Calculated properties

SG4 run on VWIr10 (space group Imm2) finished: V/N = 14 Å³ per atom
r2SCAN+D3(BJ) run on C2N2Te (space group Cmce) finished: V/N = 22 Å³ per atom
GGA-PBEsol run on LaNi2AsN (space group Cmcm) finished: V/N = 14 Å³ per atom
PET-OMat-S (machine-learned potential) run on TaAg8 (space group I4/mmm) finished: V/N = 18 Å³ per atom
r2SCAN+D3(BJ) run on C4N5S3 (space group P-1) finished: V/N = 14 Å³ per atom; vs experiment: volume = 14.26 Å³/atom (293 K, diffraction)
PET-OMat-S (machine-learned potential) run on Mg2Si (space group Pnma), -1.6% uniaxial strain along [001] finished: V/N = 20 Å³ per atom; vs experiment: unstrained Mg2Si (Fm-3m): volume = 21.22 Å³/atom (diffraction)
GGA-PBEsol run on Co2Ni2Cu (space group R3m) finished: V/N = 11 Å³ per atom
HSE run on InRhF6 (space group R-3) finished: V/N = 14 Å³ per atom
GFN1-xTB (tight binding) run on post-perovskite Ga2O3 finished: V/N = 10 Å³ per atom; vs experiment: Ga2O3 (C2/m): volume = 10.44 Å³/atom (273 K, diffraction)
MACE-MPA-0 (machine-learned potential) run on BaPdS2O (space group Cmcm) finished: V/N = 21 Å³ per atom
GGA-PBEsol run on Ag3InSn3Bi (space group Pmm2) finished: V/N = 23 Å³ per atom
GGA-PBEsol run on YS2 (space group P21/c) finished: V/N = 19 Å³ per atom
DFT-LDA run on Hf3Rh (space group Pm-3n) finished: V/N = 18 Å³ per atom
r²SCAN run on Sc2S2Te (space group P-3m1) finished: V/N = 23 Å³ per atom
mBEEF run on CoPtNiSi3 (space group Pmm2) finished: V/N = 13 Å³ per atom
rev-vdW-DF2 run on MgSnS3 (space group R-3) finished: V/N = 21 Å³ per atom